compound	space group	system	experiment	theory	remark	result
CdGaAsS	R3m	-	-	WC	-	mean atomic volume 24.0 Å³ per atom
W2Ti	Cmcm	-	-	DFT-PBEsol	without LO-TO splitting	top zone-centre optical mode 288 cm-1
1T-tantalum disulfide	P-3m1	uniaxial [11-20] strain of +3.6%, laterally clamped	unstrained TaS2 (2H, P63/mmc): highest zone-centre phonon = 400 cm⁻¹ (Raman spectroscopy)	optB88-vdW	without LO-TO splitting	top zone-centre optical mode 359 cm-1
Mg2Cu	P6_3/mmc	constrained to the Mg2Pd lattice	-	AM05	-	density of states within about 0.2 eV of the Fermi energy 0.301 states/eV per atom
CsKPbF6	P3m1	biaxially strained by -2% in the (0001) plane	-	DFT-r2SCAN	-	mean atomic volume 17.9 Å³ per atom
FrIn2Cl3	I4/mmm	-	-	DFT-r2SCAN	-	frequency of the highest optical mode at Γ in the computed cell 164.2 cm-1
ordered MoOBr3.5Cl0.5	P1	-	-	DFT (LDA)	doubtful: it includes the strain energy of another functional's geometry	ΔE_mix vs. I4 MoOCl4 and I4 MoOBr4 1.057 meV atom⁻¹
GaB2N2P	I-4m2	biaxially strained by -1.5% in the (110) plane	-	SevenNet-0 (machine-learned potential)	doubtful: it relaxed to a cell whose proportions differ from the given one's by over 8%	strain energy Es 2.864 meV atom⁻¹; mean in-plane stress (negative in compression) -3.159 GPa
Al3P2As	Cm	-	-	MACE-MPA-0 (machine-learned potential)	without LO-TO splitting	top zone-centre optical mode 427 cm-1
CoPt2Fe2	I4mm	-	-	DFT-PBEsol	-	bulk elastic modulus 231 GPa
BeCdPb2P4	I-4	-	-	PET-OMAD-S (machine-learned potential)	-	VRH shear modulus G 28.48 GPa; Young's modulus E in the Hill approximation 73.96 GPa; elastic stiffness constant C11 84.37 GPa; elastic stiffness constant C12 48.25 GPa; elastic stiffness constant C13 48.99 GPa; elastic stiffness constant C33 90.19 GPa
Rb2K3AgO2Te	Pmm2	-	-	MACE-MPA-0 (machine-learned potential)	-	bulk elastic modulus 22 GPa
LiAgPb2Cl6	R3	-	-	DFT-r2SCAN	-	enthalpy of formation -1.36 eV per atom
TiMoSSe3	P3m1	biaxially strained by -0.8% in the (0001) plane	-	DFT-r2SCAN	-	density of states within about 0.2 eV of the Fermi energy 0.261 states/eV per atom
MoCo2	Cmcm	P = 10 GPa	-	DFT-r2SCAN	-	frequency of the lowest Γ-point optical mode (negative values denote imaginary frequencies) 130.0 cm-1
AcAg2BS4	I222	uniaxially strained by -3.6% along [100]	-	PET-OMat-S (machine-learned potential)	-	frequency of the lowest Γ-point optical mode (negative values denote imaginary frequencies) 23.08 cm-1
moganite (silica)	-	biaxially strained by +0.5% in the (010) plane	unstrained SiO2 (rutile (stishovite), P42/mnm): highest zone-centre phonon = 967 cm⁻¹ (Raman scattering)	DFT-PBEsol	without LO-TO splitting	top zone-centre optical mode 1171 cm-1
chalcopyrite zinc silicon phosphide	-	-	highest zone-centre phonon = 494 cm⁻¹ (optical phonon spectroscopy)	DFT-PBEsol	without LO-TO splitting	top zone-centre optical mode 483 cm-1
FrTl2NbSe2S2	Fmm2	-	-	DFT-r2SCAN	-	mean atomic volume 33.7 Å³ per atom
wurtzite magnesium telluride	-	biaxially strained by -1.5% in the (0001) plane	-	DFT-PBEsol	-	frequency of the lowest Γ-point optical mode (negative values denote imaginary frequencies) 34.53 cm-1; mean phonon thermal conductivity κph at a temperature of 300 K 7.308 W/(m K); in-plane (⊥ c) lattice thermal conductivity at 300 K 6.805 W/(m K); lattice thermal conductivity parallel to c (300 K) 8.316 W/(m K); mean κ_lat of the monoisotopic crystal at T = 300 K 7.505 W/(m K)
PbZnSSe	P3m1	-	-	DFT-r2SCAN	-	frequency of the lowest Γ-point optical mode (negative values denote imaginary frequencies) 45.30 cm-1; mean phonon thermal conductivity κph at a temperature of 300 K 3.481 W/(m K); in-plane (⊥ c) lattice thermal conductivity at 300 K 3.956 W/(m K); lattice thermal conductivity parallel to c (300 K) 2.531 W/(m K); mean κ_lat of the monoisotopic crystal at T = 300 K 3.525 W/(m K)
Pb2MgI6	P-31m	-	-	rVV10	-	hole conductivity effective mass (directional harmonic mean) 0.572 m_e; VRH shear modulus G 7.42 GPa; Young's modulus E in the Hill approximation 19.45 GPa; elastic stiffness constant C11 33.85 GPa; elastic stiffness constant C12 12.42 GPa
Ca2MnO3	Immm	constrained to the Ca2CuO3 lattice	-	CHGNet 0.3.0 (machine-learned potential)	-	frequency of the lowest Γ-point optical mode (negative values denote imaginary frequencies) 67.08 cm-1
HfZnGa2	P4/mmm	-	-	DFT-r2SCAN	-	mean atomic volume 16.2 Å³ per atom